Crystal, Symmetry, Case, Method, Theoretical band gap [eV], experiment
BaPbZr2O6, No. 25, "ε_[001] = +1.6%, uniaxial", PBE, 3.5, -
2H-tungsten ditelluride, -, -, HSE06, 1.2, "WTe2 (6-layer polytype, Pmn21): band gap 0.03 eV (film, doped, 2 layers, 10 K, ARPES)"
WSTe, No. 6, -, PBEsol, 0.5, -
CuGaSi, No. 215, -, revPBE, 0.0, -